At the DFT (PBEsol) level, KTiS2 (space group R-3m) (+3% biaxial strain in the (11-20) plane, other dimensions held) shows a net spin moment of 0.25 Bohr magnetons per atom.
At the DFT (PBE) level, Fe3Co2Ni (space group Cmmm) (-0.75% biaxial strain in the (010) plane) shows a net spin moment of 2.05 Bohr magnetons per atom.
At the PBE+U level, tetragonal Cs4CuMnF8 (space group I4/mcm) shows a net spin moment of 0.43 Bohr magnetons per atom.
Experimentally, H4FeO2Cl2 (C2/m) has a saturation moment per atom of 0.4722 μB (in a saturating field, 4 K, static-field magnetization). According to AM05, rokühnite (H4FeO2Cl2) has a net spin moment of 0.44 Bohr magnetons per atom.
At the DFT (PBE) level, monoclinic CoNiO2 (space group P2/m) shows a net spin moment of 0.00 Bohr magnetons per atom.
At the vdW-DF-cx level, spinel magnesium thiochromite (at 5 GPa) shows a net spin moment of 0.86 Bohr magnetons per atom.
Experimentally, LaCo5 (CaCu5 type, P6/mmm) at ambient pressure has a saturation moment per atom of 1.18 μB. According to DFT (PBEsol), CaCu5-type LaCo5 (at 12 GPa) has a net spin moment of 1.07 Bohr magnetons per atom.
According to HSE06 hybrid DFT, a sheet of VSe2 (remark: doubtful) has a net spin moment of 0.37 Bohr magnetons per atom.
Experiment gives NiFe (alloy, Fm-3m) a saturation moment per atom of 1.64 μB (magnetic induction). At the TPSS level, L10 NiFe (space group P4/mmm) shows a net spin moment of 1.64 Bohr magnetons per atom.
According to HSE06 hybrid DFT, rhombohedral PbGeMo2Te6 (space group R3) (+3% biaxial strain in the (0001) plane) has a net spin moment of 0.43 Bohr magnetons per atom.
At the PBEsol+U level, BaLaFe2O6 (space group R32) shows a net spin moment of 0.90 Bohr magnetons per atom.
At the PBE+U level, monoclinic ZrMn9O15 (space group Cm) shows a net spin moment of 1.48 Bohr magnetons per atom.
In the lab, CoFe (Pm-3m) shows a saturation moment per atom of 2.35 μB (CsCl type (B2), atomically ordered). At the DFT (PBEsol) level, B2 CoFe (space group Pm-3m) shows a net spin moment of 2.24 Bohr magnetons per atom.
At the DFT (PBEsol) level, tetragonal manganese niobate (MnNb2O6) (space group P4_2/mnm) (-1.6% uniaxial strain along [110]) shows a net spin moment of 0.56 Bohr magnetons per atom.
According to DFT (PBEsol), tetragonal Fe3CoPtNi (space group P4mm) has a net spin moment of 1.79 Bohr magnetons per atom.
Experiment gives unstrained CrSBr (orthorhombic layered van der Waals, Pmmn) a saturation moment per atom of 0.9167 μB (single crystal, in a saturating field, magnetization). According to rSCAN, orthorhombic chromium sulfur bromide (CrSBr) (space group Pmmn) (+1.6% uniaxial strain along [001], other dimensions held) has a net spin moment of 1.00 Bohr magnetons per atom.
At the SCAN level, monoclinic MnFe2 (space group C2/m) shows a net spin moment of 0.00 Bohr magnetons per atom.
According to PW91, tetragonal Ru3Co2Ni (space group P4/mmm) has a net spin moment of 0.59 Bohr magnetons per atom.
When Pt3Fe (disordered, Fm-3m) is measured, the saturation moment per atom is 1 μB (disordered by plastic deformation, 24.9 at.% Fe). According to revPBE, L12 Pt3Fe (remark: not the ground state) has a net spin moment of 1.08 Bohr magnetons per atom.
According to DFT (PBE), rhombohedral MoFe (space group R-3m) (remark: not the ground state) has a net spin moment of 0.68 Bohr magnetons per atom.
Experiment gives unstrained Ni3Fe (Pm-3m) a saturation moment per atom of 1.183 μB (magnetic induction). At the DFT (PBEsol) level, awaruite (Ni3Fe) (+2.4% biaxial strain in the (001) plane, other dimensions held) shows a net spin moment of 1.19 Bohr magnetons per atom.
At the DFT (PBE) level, CaCu5-type NdPt5 (+1% uniaxial strain along [0001]) shows a net spin moment of 0.54 Bohr magnetons per atom.
According to DFT-LDA, CoRuGeSi (space group Pmn21) has a net spin moment of 0.08 Bohr magnetons per atom.
According to r2SCAN+rVV10, Mn2STe (space group P-6m2) has a net spin moment of 0.00 Bohr magnetons per atom.
According to DFT (PBEsol), tetragonal K2MnCoF6 (space group P4/mmm) (remark: not the ground state) has a net spin moment of 0.77 Bohr magnetons per atom.
According to PW91, a sheet of VHfS2Se2 (+2% uniaxial strain along a shortest lattice vector, other dimensions held) has a net spin moment of 0.18 Bohr magnetons per atom.
At the TASK level, triclinic Re2Se4Cl5 (space group P1) shows a net spin moment of 0.09 Bohr magnetons per atom.
Measurements on unstrained MnNi3 (Cu3Au type, Pm-3m) find a saturation moment per atom of 1.1 μB (0 K, ordered). According to DFT (PBE), MnNi3 (space group P4/mmm) (-1.6% uniaxial strain along [001]) has a net spin moment of 0.00 Bohr magnetons per atom.
At the DFT (PBE) level, tetragonal SrCaFe2O4 (space group I4/mmm) shows a net spin moment of 0.79 Bohr magnetons per atom.
According to DFT (PBE), tetragonal TiVO4 (space group I-4m2) (started as I-4m2) has a net spin moment of 0.17 Bohr magnetons per atom.
At the RPBE level, cubic MnFeAuAl (space group F-43m) shows a net spin moment of 1.24 Bohr magnetons per atom.
At the PBE+U level, orthorhombic Fe4Se3F5 (space group Cmcm) (remark: not the ground state) shows a net spin moment of 1.26 Bohr magnetons per atom.